Simulation summary

Pt3TeSe5 (P31m) (-3% uniaxial strain along [11-20]) was studied in LDA, where its density of states within about 0.2 eV of the Fermi level equals 0.292 states/eV per atom.
InAl2N2As (P3m1) was studied in PET-OMat-S (machine-learned potential), where its bulk modulus equals 104 GPa.
AlBN2 (No. 115) (+2% equibiaxial strain in (110)) was studied in PBEsol, where its lattice constant a equals 2.797 Å, its lattice constant c equals 4.208 Å, its density equals 3.322 g/cm³, its mean distance to the nearest neighbour equals 1.704 Å, its shortest distance from B to its first shell of neighbours equals 1.653 Å and its longest distance from B to its first shell of neighbours equals 1.653 Å.
Li3PS4 (No. 121) was studied in PBE, where its lattice constant a equals 5.582 Å, its lattice constant c equals 10.20 Å, its density equals 1.882 g/cm³, its mean distance to the nearest neighbour equals 2.214 Å, its shortest distance from Li to its first shell of neighbours equals 2.411 Å and its longest distance from Li to its first shell of neighbours equals 2.556 Å.
NaMn7O7F (No. 156) ([0001] axis strained by +1.6%, remaining dimensions unchanged) was studied in PBEsol (remark: not the ground state), where its largest spin moment on one atom equals 4.460 μB.
Within PBE0@PBE, NaNbSe2 (No. 194) is found to have a computed band gap of 1.50 eV.
ZnLa2O4 (No. 139) (+3.38% shear, axes [110] and [001]) was studied in PBEsol (remark: doubtful), where its hole mass (harmonic mean over directions) equals 0.674 m_e.
Within PBEsol, LiC (No. 71) is found to have a volume of 11.4 Å³/atom. Experiment gives it a volume of 11.99 Å³/atom (diffraction).
Within r2SCAN+D4, CaO (pressure: 0.5 GPa) (remark: without LO-TO splitting) is found to have a highest zone-center phonon of 290 cm-1. Experimentally, CaO (Fm-3m) at ambient pressure has a highest zone-centre phonon of 311 cm⁻¹.
Mg2CdZn5O8 (No. 8) (-0.5% equibiaxial strain in (001)) was studied in LDA, where its computed smallest direct gap equals 0.983 eV.
Within PBE, CsCl-type YZn (pressure: 2 GPa) is found to have a volume of 22.2 Å³/atom. When YZn (Pm-3m) at ambient pressure is measured, the volume is 22.56 Å³/atom (diffraction).
Within PBE, Ni2Pt2GeSi3 (No. 6) (uniaxially strained by +1.6% along [010]) is found to have a lattice constant a of 5.409 Å, a lattice constant b of 3.598 Å, a lattice constant c of 5.892 Å, a density of 9.623 g/cm³, a mean distance to the nearest neighbour of 2.380 Å and a shortest distance from Si to its first shell of neighbours of 2.355 Å.
Within MACE-MPA-0 (machine-learned potential), MgCdZn4O6 (No. 156) (remark: without LO-TO splitting) is found to have a highest zone-center phonon of 557 cm-1.
MgSnS2 (No. 123) (keeping the MgSnSe2 lattice) was studied in revPBE, where its density of states within about 0.2 eV of the Fermi level equals 0.035 states/eV per atom.
BiSbS3 (No. 9) was studied in PBE+D4, where its computed smallest direct gap equals 0.996 eV.
Within WC, ScH2F (No. 123) is found to have an electron effective mass of 0.98 m_e.
Within r2SCAN+D4, a nanosheet of HAlO2 (uniaxial strain ε_yy = +1.2%, y in-plane and ⊥ shortest lattice vector) (remark: doubtful: the differences between the cells may be largely numerical noise or rounding) is found to have a hole mass (harmonic mean over directions) of 0.765 m_e.
Within LDA, CuAlCl4 (No. 10) (uniaxially strained by +2.4% along [100]) is found to have a computed band gap of 1.66 eV. As measured, unstrained CuAlCl4 (P-42c) has an optical gap of 4.3 eV (powder, diffuse reflectance edge).
InGa3S4 (No. 156) (uniaxially strained by -1.5% along [1-100]) was studied in HSE06@PBE, where its computed band gap equals 2.10 eV.
Within rev-vdW-DF2, ZrMoS4 (No. 187) (remark: doubtful) is found to have a density of states within about 0.2 eV of the Fermi level of 0.168 states/eV per atom.
Hf3ZrC4 (No. 166) (uniaxially strained by -0.75% along [0001]) was studied in AM05, where its density of states within about 0.2 eV of the Fermi level equals 0.145 states/eV per atom.
Within PET-OMAD-S (machine-learned potential), Pb5STe4 (I4/mmm) is found to have a formation energy of -0.38 eV/atom.
In2GaAlSb4 (P-4m2) was studied in PBE0, where its computed smallest direct gap equals 1.349 eV.
Within PBE, Sr2TaSnO6 (No. 123) (pressure: 1.5 GPa) is found to have a lattice constant a of 4.121 Å, a lattice constant c of 8.311 Å, a density of 6.717 g/cm³, a mean distance to the nearest neighbour of 2.195 Å, a shortest distance from O to its first shell of neighbours of 1.961 Å and a longest distance from O to its first shell of neighbours of 2.195 Å.